{"compound": "PbCd2S2Se", "space_group": "P3m1", "method": "GW (G₀W₀@PBE)", "computed VBM–CBM gap [eV]": 1.71}
{"compound": "W2Se3Te", "space_group": "P3m1", "system": "-3% uniaxial strain along [11-20]", "method": "GW (G₀W₀@PBE)", "computed VBM–CBM gap [eV]": 1.23}
{"compound": "ScAgC2", "space_group": "P4/nmm", "method": "PW91", "computed VBM–CBM gap [eV]": 0.00}
{"compound": "kyanite (Al2SiO5)", "space_group": "P-1", "system": "+1.5% uniaxial strain along [001]", "method": "HSE06@PBE", "computed VBM–CBM gap [eV]": 7.61, "experimental value": "unstrained Al2SiO5 (kyanite, P-1): band gap 9.4 eV (300 K, normal-incidence specular reflectance)"}
{"compound": "Ga3As2Sb", "space_group": "C2221", "method": "DFT (r2SCAN)", "computed VBM–CBM gap [eV]": 0.64}
{"compound": "elpasolite K2NaAlF6", "system": "+2% biaxial strain in the (110) plane", "method": "revPBE+D3(BJ)", "computed VBM–CBM gap [eV]": 7.03}
{"compound": "InTe", "space_group": "P-6m2", "method": "PBE+D3", "computed VBM–CBM gap [eV]": 0.20, "experimental value": "InTe (tetragonal TlSe-type, I4/mcm): band gap 0.4 eV (77 K, scanning tunnelling spectroscopy)"}
{"compound": "YPt2InAs", "space_group": "P4/nmm", "method": "DFT (PBEsol)", "computed VBM–CBM gap [eV]": 0.00}
{"compound": "Ti3MoN2", "space_group": "Imm2", "system": "+1.5% uniaxial strain along [010]", "method": "MS2", "computed VBM–CBM gap [eV]": 0.00}
{"compound": "HfSiO4", "space_group": "P21/m", "method": "DFT (PBE)", "computed VBM–CBM gap [eV]": 4.67, "experimental value": "HfSiO4 (amorphous): band gap 6.0 eV"}
{"compound": "LuFe2O4", "space_group": "R-3m", "system": "spins ferromagnetic", "method": "HSEsol", "computed VBM–CBM gap [eV]": 0.00, "experimental value": "LuFe2O4 (R-3m): optical gap 0.5 eV (roughly, the onset of charge transfer from Fe²⁺ to Fe³⁺, at an unstated temperature, from optical transmittance, on a single crystal)"}
{"compound": "ZrTiNi2", "space_group": "Pm", "method": "DFT (PBEsol)", "computed VBM–CBM gap [eV]": 0.00}
{"compound": "NaAgB2H8", "space_group": "P3m1", "method": "DFT (PBEsol)", "computed VBM–CBM gap [eV]": 3.39}
{"compound": "La2TiRuO6", "space_group": "P4/mmm", "method": "AM05+U", "computed VBM–CBM gap [eV]": 0.00}
{"compound": "GeSi3", "space_group": "C2", "system": "-1.5% biaxial strain in the (001) plane", "method": "DFT (PBE)", "remark": "doubtful: the gap is so narrow that the bands may be crossed or inverted", "computed VBM–CBM gap [eV]": 0.10}
{"compound": "HgB2TiO6", "space_group": "R-3", "system": "+0.75% biaxial strain in the (0001) plane", "method": "DFT (PBEsol)", "computed VBM–CBM gap [eV]": 2.21}